{"formula": "SrBiO2I", "sg": "Cmcm", "xc": "r2SCAN+rVV10", "cell volume per atom [Å3/atom]": 22.7, "expt.": "volume = 22.80 Å³/atom (diffraction)"}
{"formula": "TaSe3", "sg": "P2_1/m, no. 11", "xc": "r2SCAN+rVV10", "cell volume per atom [Å3/atom]": 21.9}